Q: What does LDA give for Heusler AlCu2Hf?
A: The D(E) averaged from about 0.2 eV below to about 0.2 eV above EF is 0.295 states/eV per atom, the ⟨vF⟩ is 7.733 10⁵ m/s, the Voigt–Reuss–Hill shear modulus is 57.43 GPa, the E_VRH is 153.9 GPa, the elastic stiffness coefficient c11 is 208.1 GPa and the elastic stiffness coefficient c12 is 136.1 GPa.

Task: estimate the WC result for cubic Al2CuAg (space group Fm-3m, #225).
Answer: D(E) averaged from about 0.2 eV below to about 0.2 eV above EF 0.391 states/eV per atom and ⟨vF⟩ 9.104 10⁵ m/s

Task: estimate the PBEsol result for ThCr2Si2-type Ir2LaSi2.
Answer: room-temperature resistivity 22.2 uOhm cm

Q: What does LDA give for rock-salt SrSe (space group Fm-3m) (-2.4% uniaxial strain along [110], other dimensions held) (remark: doubtful)?
A: The electron effective mass is 0.34 m₀.

Task: estimate the PBEsol result for GaYN2 (space group P-4m2).
Answer: ρ_calc 5.360 g/cm³, mean nearest-neighbour distance 2.065 Å, a-axis length 3.459 Å, unit-cell parameter c 4.832 Å and ⟨d⟩ from the Y site to its 4 NNs 2.213 Å

Q: What does r2SCAN give for body-centered cubic elemental lithium?
A: The D(E) averaged from about 0.2 eV below to about 0.2 eV above EF is 0.436 states/eV per atom, the ⟨vF⟩ is 9.322 10⁵ m/s, the orientationally averaged unscreened plasma frequency is 6.954 eV and the direction-averaged ρλ is 9.689 10⁻¹⁶ Ω m².
In experiments on it, the plasma energy is 6.4 eV (Drude fit to optical data).

Q: What does PBEsol give for hexagonal AuScO2 (space group P63/mmc, #194)?
A: The calculated minimum vertical band gap is 1.921 eV.

Task: estimate the PBEsol result for rhombohedral VHf2B6 (space group R-3m, #166).
Answer: D(E) averaged from about 0.4 eV below to about 0.4 eV above EF 0.253 states/eV per atom, Voigt–Reuss–Hill shear modulus 237.6 GPa, E_VRH 550.6 GPa, ω_max(Γ) of the simulation cell 872.6 cm^-1, mixing enthalpy with respect to P6/mmm HfB2 and P6/mmm VB2 69.63 meV atom⁻¹ and Voigt-Reuss-Hill Poisson ratio ν_VRH 0.159